1. bcc Mo: vdW-DF2 magnetic moment per atom 0.00 μB/atom
2. TmNi2B2C (I4/mmm): r²SCAN a-axis length 3.464 Å, lattice constant c 10.494 Å [lab value: a = 3.49, c = 10.628 Å (5 K, 11B-enriched, neutron powder diffraction)]
3. B1 LiF: vdW-DF2 calculated bandgap energy 8.91 eV [lab value: band gap 13.7 eV (rock salt, mostly low-temperature values)]
4. Ho-211 (BaHo2CuO5): RPBE high-frequency relative permittivity 6.17
5. Li2BeF4 (R-3): r2SCAN+rVV10 formation energy -3.35 eV per atom [lab value: formation enthalpy -2274 kJ/mol, or -3.367 eV/atom (298 K)]
6. Li2WO3(TeO3) (No. 14): vdW-DF-cx formation energy -1.95 eV per atom
7. CaTe2O5 (No. 14): r2SCAN+rVV10 calculated bandgap energy 3.75 eV
8. ErVO4 (No. 141): revTPSS formation energy -3.02 eV per atom
9. Nd2Zr2O7 (No. 227): HSE (remark: the highest of several) long-wavelength LO phonon frequency ωLO 677 cm-1
10. AuSe (No. 12): r²SCAN cohesive energy E_coh 3.11 eV per atom
11. Ta3N5 (No. 63): vdW-DF3-opt2 (remark: without LO-TO splitting) highest phonon wavenumber at q = 0 (without LO–TO splitting) 882 cm-1 [lab value: Ta3N5 (orthorhombic Ta3N5, Cmcm): highest zone-centre phonon 910 cm⁻¹ (film, 300 K, Raman spectroscopy)]
12. MgO (No. 225): optB86b-vdW bulk modulus K 156 GPa [lab value: bulk modulus 162.8 GPa (rock salt, single crystal, 300 K, Brillouin light scattering with XRD)]
13. K2NiF4-type Sr2RuO4: r²SCAN bulk modulus K 146 GPa
14. AlOCl (No. 59): BEEF-vdW calculated minimum direct energy gap 6.04 eV
15. Cd2Re2O7 (Fd-3m): PBE0 a-axis length 10.209 Å [lab value: a = 10.226 Å (Ca2Nb2O7 type, 298 K)]
16. KZn4(BO3)3 (No. 13), on the r2SCAN structure: LAK calculated minimum direct energy gap 3.42 eV
17. zinc-blende GaSb: LAK TO phonon frequency at Γ 215 cm-1 [lab value: zone-centre TO phonon 224 cm⁻¹ (Raman)]
18. rhombohedral TiF3: r²SCAN a-axis length 5.428 Å, lattice constant c 13.531 Å [lab value: a = 5.434, c = 13.642 Å (diffraction)]
19. BaYb2CuO5 (Pnma): LDA formation energy -2.74 eV per atom
20. Ba2GdInSe5 (No. 36): optB88-vdW (remark: in its own antiferromagnetic order) magnetic moment per atom 0.00 μB/atom
21. Tl-2212 (Tl2Ba2CaCu2O8): AM05 magnetic moment per atom 0.00 μB/atom
22. zinc-blende ZnTe: r2SCANh (remark: without LO-TO splitting) highest phonon wavenumber at q = 0 (without LO–TO splitting) 177 cm-1 [lab value: highest zone-centre phonon 177 cm⁻¹ (zinc blende, single crystal, 300 K, off-resonance Raman)]
23. Eu3In2P4 (No. 58): HSE06+D3 formation energy -1.02 eV per atom
24. Cu2O(SO4) (No. 12): r2SCAN+D4 formation energy -1.11 eV per atom [lab value: formation enthalpy -223.8 kcal/mol, or -1.213 eV/atom (single crystal, 298 K)]
25. zircon-type HoPO4: vdW-DF3-opt2 (remark: 4f levels left out) calculated bandgap energy 6.00 eV
26. Ti2InC (P63/mmc): GGA-PBEsol (remark: the same as without the splitting, since it is a metal in PBEsol) ω_max(Γ) with LO-TO splitting 651 cm-1
27. NaInTe2 (I4/mcm): r²SCAN calculated minimum direct energy gap 1.16 eV
28. gamma-Ge3N4: BEEF-vdW orientation-averaged shear modulus G 157 GPa, isotropic Young's modulus 376 GPa, ν_iso 0.194, elastic stiffness c11 339 GPa, elastic stiffness c12 138 GPa, elastic stiffness c13 138 GPa [lab value: shear modulus 188 GPa (laser ultrasonics)]
29. hexagonal FeGe: revPBE+D3 cell volume per atom 13.8 Å³ per atom [lab value: FeGe (P213): volume 12.89 Å³/atom (diffraction)]
30. Cr2O3 (No. 167): GGA-PBEsol formation energy -2.01 eV per atom [lab value: formation enthalpy -2.3624 eV/atom (298 K)]
31. Rb2Cu2TiS4 (No. 132): PBE+D3 cell volume per atom 22.3 Å³ per atom [lab value: volume 22.95 Å³/atom (153 K, diffraction)]
32. kesterite Cu2ZnGeS4 (I-4): revPBE formation energy -0.41 eV per atom